{"formula": "Sr2Ag2AsPO8", "sg": "Amm2", "case": "+2% uniaxial strain along [010]", "xc": "r²SCAN", "lattice parameter a [Å]": 7.111, "unit-cell edge length b [Å]": 6.103, "c-axis length [Å]": 9.524, "density [g/cm^3]": 5.021, "nearest-neighbor distance averaged over all atoms [Å]": 1.839, "shortest Ag–X distance (X in the first shell) [Å]": 2.275}
{"formula": "rhombohedral zirconium titanium vanadium nitride (ZrTi2VN4)", "sg": "#160", "xc": "r²SCAN", "lattice parameter a [Å]": 3.043, "c-axis length [Å]": 29.63, "density [g/cm^3]": 6.163, "nearest-neighbor distance averaged over all atoms [Å]": 2.127}
{"formula": "rhombohedral Mg-La-Ag compound MgLaAg2", "sg": "#166", "xc": "GGA-PBEsol", "lattice parameter a [Å]": 4.799, "c-axis length [Å]": 13.91, "density [g/cm^3]": 6.802, "nearest-neighbor distance averaged over all atoms [Å]": 2.913}
{"formula": "Cu2HfP2", "sg": "P-3m1", "case": "at 4 GPa", "observed": "Cu2HfP2 (P-3m1) at ambient pressure: a = 3.799, c = 6.16 Å (powder)", "xc": "r²SCAN", "lattice parameter a [Å]": 3.749, "c-axis length [Å]": 6.077, "density [g/cm^3]": 8.251, "nearest-neighbor distance averaged over all atoms [Å]": 2.350, "shortest Cu–X distance (X in the first shell) [Å]": 2.278, "longest Cu bond length in the first coordination shell [Å]": 2.357}